DFT results

Within r²SCAN+rVV10, trigonal MnSr2I6 (P-31m) is found to have an atomic volume of 42 Å³/atom. Within HSE06, YPdAgGe2 (I-4m2) is found to have an atomic volume of 19 Å³/atom. As measured, unstrained NiSi2 (Fm-3m) has a volume of 13.17 Å³/atom (diffraction). fluorite-type NiSi2 (ε_biax = +2% in the (001) plane) was studied in MACE-MPA-0 (machine-learned potential), where its atomic volume equals 14 Å³/atom. When unstrained CuAlS2 (I-42d) is measured, the volume is 18.38 Å³/atom (diffraction). chalcopyrite CuAlS2 (I-42d) (+1.5% biaxial strain in the (110) plane) was studied in r2SCAN, where its atomic volume equals 19 Å³/atom. orthorhombic Ir5Mo (Cmmm) was studied in PET-OMat-S (machine-learned potential), where its atomic volume equals 15 Å³/atom. As measured, NiHg (P4/mmm) has a volume of 13.98 Å³/atom (diffraction). cubic NiHg (Pm-3m) was studied in vdW-DF3-opt2, where its atomic volume equals 15 Å³/atom. orthorhombic Au2SiS3 (Cmc21) was studied in r²SCAN+D3(BJ)-ATM, where its atomic volume equals 23 Å³/atom. Within HSE06, monoclinic W5Y (P2/m) is found to have an atomic volume of 17 Å³/atom. Within optPBE-vdW, Ba2AgO2I (R-3m) is found to have an atomic volume of 29 Å³/atom. Within BLYP, hexagonal Al3Ag2Y (P6/mmm) is found to have an atomic volume of 20 Å³/atom. rhombohedral InSe (at a pressure of 6 GPa) was studied in rev-vdW-DF2, where its atomic volume equals 26 Å³/atom. Within r2SCAN, monoclinic Ag2PdNiO4 (P2/m) is found to have an atomic volume of 13 Å³/atom. rhombohedral Mg4HgSSe4 (R3m) was studied in PET-OMAD-S (machine-learned potential), where its atomic volume equals 26 Å³/atom. MgGeSe3 (R-3) was studied in PBEsol, where its atomic volume equals 22 Å³/atom. Within HSE06, hexagonal CoTlCl3 (P63/mmc) is found to have an atomic volume of 26 Å³/atom. tetragonal ZrYAs (P4/nmm) was studied in SCAN, where its atomic volume equals 22 Å³/atom.